| formula | space group | method | remark | result | experiment |
|---|---|---|---|---|---|
| Ba(C2H2O4)(C2O4)·2H2O | C2/c | G0W0 with the Bethe-Salpeter equation (from r²SCAN) | - | computed optical bandgap at the G0W0/BSE level 4.04 eV; lowest zero-momentum exciton energy E_X (G0W0/BSE) 4.08 eV; computed binding energy of the exciton associated with the optical gap 3.11 eV | - |
| ilmenite-type MgGeO3 | R-3 | G0W0 with the Bethe-Salpeter equation (from r²SCAN) | estimated for the indirect exciton, with the direct one at 6.81 eV | computed optical bandgap at the G0W0/BSE level 6.67 eV | MgGeO3 (Pbca): optical gap 5.68 eV (polycrystal, 295 K, diffuse reflectance) |
| defect chalcopyrite ZnGa2Te4 | - | G0W0 with the Wannier-Mott model (from r²SCAN) | estimated for the indirect exciton, with the direct one at 2.20 eV, and with the binding by the Wannier-Mott model | computed optical bandgap at the G0W0/BSE level 2.06 eV | band gap 1.35 eV (defect chalcopyrite, 298 K) |
| Ba2In2O5 | Ima2 | G0W0 with the Wannier-Mott model (from r²SCAN) | with the binding by the Wannier-Mott model | computed optical bandgap at the G0W0/BSE level 2.41 eV; lowest zero-momentum exciton energy E_X (G0W0/BSE) 2.41 eV | optical gap 2.94 eV (at an unstated temperature, by diffuse reflectance spectroscopy, on a polycrystal) |
| ilmenite ZnSnO3 | - | G0W0 with the Wannier-Mott model (from r²SCAN) | with the binding by the Wannier-Mott model | computed optical bandgap at the G0W0/BSE level 3.57 eV; lowest zero-momentum exciton energy E_X (G0W0/BSE) 3.67 eV | optical gap 3.7 eV (at an unstated temperature, by optical absorption) |
| monoclinic Mg5 O6 Zn1 | C2/m, no. 12 | G0W0 with the Bethe-Salpeter equation (from r²SCAN) | estimated for the indirect exciton, with the direct one at 6.57 eV | computed optical bandgap at the G0W0/BSE level 6.13 eV | - |
| scheelite-type HfGeO4 | - | G0W0 with the Bethe-Salpeter equation (from r²SCAN) | estimated for the indirect exciton, with the direct one at 6.45 eV | computed optical bandgap at the G0W0/BSE level 6.32 eV | - |
| calcium ferrite-type CaAl2O4 | Pnma, no. 62 | G0W0 with the Bethe-Salpeter equation (from r²SCAN) | - | computed optical bandgap at the G0W0/BSE level 7.66 eV; lowest zero-momentum exciton energy E_X (G0W0/BSE) 7.66 eV; computed binding energy of the exciton associated with the optical gap 0.71 eV | - |